DFT results

- Sn (Fm-3m): GFN1-xTB (tight binding) cell volume per atom 20 Å³/atom [lab value: Sn (I41/amd): volume = 27.05 Å³/atom (diffraction)]
- BaSrTi2O6 (Cm), -3% biaxial strain in the (001) plane: PBE cell volume per atom 13 Å³/atom
- Cl1 H2 Na2 Sb1 (Pm): PBE cell volume per atom 23 Å³/atom
- Al1 Ga1 N4 Y2 (Cmmm): PBEsol cell volume per atom 12 Å³/atom
- Eu2 Se1 Te1 (P4/mmm): MACE-MPA-0 (machine-learned potential) cell volume per atom 32 Å³/atom
- NbOSe (Cmmm): SevenNet-0 (machine-learned potential) cell volume per atom 17 Å³/atom
- CuPt-ordered In2SbAs (R3m), -2.4% biaxial strain in the (0001) plane: PET-OMat-S (machine-learned potential) cell volume per atom 32 Å³/atom
- Ca2 O6 Sc1 Ta1 (Pmm2): MACE-MPA-0 (machine-learned potential) cell volume per atom 14 Å³/atom
- Co3 Fe5 Ni2 (P4/mmm): PET-OMat-S (machine-learned potential) cell volume per atom 11 Å³/atom
- Cd2AsCl (P3m1): PBE cell volume per atom 31 Å³/atom
- In1 La2 (P6<sub>3</sub>/mmc), +2% biaxial strain in the (0001) plane: MACE-MPA-0 (machine-learned potential) cell volume per atom 33 Å³/atom
- cubic perovskite strontium titanate: PBE cell volume per atom 12 Å³/atom [lab value: volume = 11.85 Å³/atom (diffraction)]
- trigonal Se (P3121), -1% uniaxial strain along [11-20]: LDA (remark: doubtful: it relaxed to a cell whose proportions differ from the given one's by over 8%) cell volume per atom 23 Å³/atom [lab value: unstrained Se (P3121): volume = 26.10 Å³/atom (diffraction)]
- Hf1 S8 V1 Zr2 (P3m1): LDA cell volume per atom 20 Å³/atom
- GeSi3C3Sn (Pm), -0.8% biaxial strain in the (010) plane: LDA cell volume per atom 13 Å³/atom
- Ge3Si3N8 (P-6), +1% uniaxial strain along [0001]: PBEsol cell volume per atom 11 Å³/atom
- Fe3 Ni1 Si1 (P2<sub>1</sub>3): SevenNet-l3i5 (machine-learned potential) cell volume per atom 11 Å³/atom
- Al1 As3 Mn2 (P-6m2): PBEsol cell volume per atom 17 Å³/atom
- VCo4Ni3Si4 (Pm): PET-OMat-S (machine-learned potential) cell volume per atom 11 Å³/atom
- Ta5Nb (P2/m), +2.4% uniaxial strain along [001]: PBEsol cell volume per atom 18 Å³/atom
- rhombohedral barium titanate, +2% uniaxial strain along [0001]: PBE cell volume per atom 14 Å³/atom [lab value: unstrained BaTiO3 (R3m): volume = 12.84 Å³/atom (diffraction)]
- F6 Fe1 Ho1 Rb1 (Imma): PBE+U cell volume per atom 20 Å³/atom
- Hf1 N3 Nb1 Ta1 (I4mm): PBE cell volume per atom 11 Å³/atom
- Co6 Ge6 Ti1 (P6/mmm): PBE cell volume per atom 13 Å³/atom